Computed values

[HSE06 hybrid DFT] TiGeO4 (space group I-4m2), -3% biaxial strain in the (001) plane: unit-cell edge length a = 3.582 Å, unit cell dimension c = 9.978 Å, density = 4.787 g/cm3, average distance from each atom to its closest neighbor = 1.863 Å, min. Ge–1NN distance = 1.847 Å, d_max from Ge to its first coordination shell = 1.924 Å
[DFT (PBEsol)] SnAgAuBaGe (space group C2): unit-cell edge length a = 6.614 Å, b-axis lattice constant = 10.93 Å, unit cell dimension c = 4.673 Å, density = 8.785 g/cm3, average distance from each atom to its closest neighbor = 2.836 Å, interaxial angle β in the conventional cell = 134.8 degrees
[r2SCAN meta-GGA] zircon (ZrSiO4), +4.5% biaxial strain parallel to (110): unit-cell edge length a = 6.607 Å, unit cell dimension c = 6.258 Å, density = 4.478 g/cm3, average distance from each atom to its closest neighbor = 1.726 Å, min. O–1NN distance = 1.644 Å, d_max from O to its first coordination shell = 1.644 Å; vs experiment: unstrained ZrSiO4 (I41/amd): a = 6.606, c = 5.98 Å (single crystal); unstrained ZrSiO4 (zircon, I41/amd): density = 4.68 g/cm³ (theoretical density)
[r2SCAN meta-GGA] Ni2BaSi (space group Pmmn): unit-cell edge length a = 4.029 Å, b-axis lattice constant = 6.495 Å, unit cell dimension c = 6.041 Å, density = 5.941 g/cm3, average distance from each atom to its closest neighbor = 2.528 Å; vs experiment: a = 4.068, b = 6.58, c = 5.976 Å (X-ray diffraction, on the paper's own axes)